{"formula": "tetragonal RuCs2I6", "sg": "I4/mmm", "xc": "r2SCAN+rVV10", "calculated band gap [eV]": 0.3}
{"formula": "triclinic MnNaF3", "sg": "P1", "xc": "HSE06", "volume [Å³/atom]": 13, "lab value": "MnNaF3 (Pnma): volume 12.76 Å³/atom (diffraction)"}
{"formula": "tetragonal Ni2Rb3Cs4F11", "sg": "I4/mmm", "xc": "r2SCAN+U", "volume [Å³/atom]": 20}
{"formula": "Cs2PtP6", "sg": "P-31m", "xc": "HSE06", "calculated band gap [eV]": 1.0}